When YCdCu (I4mm) is calculated with optB88-vdW, the DOS within ~0.2 eV of EF is 0.783 states/eV per atom and the average vF is 4.201 10⁵ m/s.
When rhombohedral lanthanum ferrite (uniaxially strained by -3% along [0001]) is calculated with PBEsol+SOC, the DOS within ~0.2 eV of EF is 0.640 states/eV per atom, the largest local magnetic moment (spin contribution) is 3.007 μB and the maximum absolute site-resolved orbital moment m_orb is 0.060 μB. Experimentally, unstrained LaFeO3 (Pnma) has an ordered moment of 4 μB (for Fe, 290 K, neutron powder diffraction).
We ran PBEsol on Nd3SrN (Pm-3m) and found that its DOS within ~0.2 eV of EF is 5.666 states/eV per atom, its DOS spin polarization near EF is 86.11 % and its largest local magnetic moment (spin contribution) is 3.313 μB.
When VMo5 (Cmmm) is calculated with HSE03, the DOS within ~0.2 eV of EF is 0.462 states/eV per atom.
We ran r2SCAN on ScAg2Ga (P4/mmm) and found that its DOS within ~0.2 eV of EF is 0.397 states/eV per atom, its average vF is 5.731 10⁵ m/s, its unscreened plasma energy averaged over polarisation directions is 4.886 eV, its intraband plasma frequency ωp (E ∥ ab) is 5.475 eV, its ħω_p,c is 3.414 eV and its orientationally averaged ρλ figure of merit is 14.70 10⁻¹⁶ Ω m².
We ran HSE06 on Nb3Se2 (R-3m) and found that its DOS within ~0.2 eV of EF is 0.690 states/eV per atom.
When B2 cobalt aluminide (Pm-3m) (+1.5% shear deformation between [001] and [110]) is calculated with LDA, the DOS within ~0.2 eV of EF is 0.464 states/eV per atom, the average vF is 3.216 10⁵ m/s, the strain energy is 1.252 meV/atom and the shear stress is 2.446 GPa.
When NiPdIn4 (P4/mmm) is calculated with PBEsol, the DOS within ~0.2 eV of EF is 0.444 states/eV per atom.
When Pt2Ag3 (R-3m) is calculated with PBEsol, the DOS within ~0.2 eV of EF is 0.371 states/eV per atom, the GH is 58.28 GPa, the Young's modulus (Voigt–Reuss–Hill average) is 157.9 GPa, the C11 is 310.4 GPa, the C12 is 134.5 GPa and the C13 is 120.6 GPa.
When CaPtN (P42/mmc) ((110) biaxial strain, ε = +1.5%) is calculated with HSE06, the DOS within ~0.2 eV of EF is 0.246 states/eV per atom, the strain energy is 2.446 meV/atom and the mean in-plane stress σ∥ (positive = tensile) is 1.624 GPa.
When FrAgF5 (C2/m) ((010) biaxial strain, ε = +2%) is calculated with r2SCAN, the DOS within ~0.2 eV of EF is 0.074 states/eV per atom, the strain energy is 1.759 meV/atom and the mean in-plane stress σ∥ (positive = tensile) is 0.708 GPa.
We ran r2SCAN on MnPtNi2 (P4/mmm) and found that its DOS within ~0.2 eV of EF is 0.511 states/eV per atom, its average vF is 4.850 10⁵ m/s, its DOS spin polarization near EF is -15.44 % and its largest local magnetic moment (spin contribution) is 3.798 μB.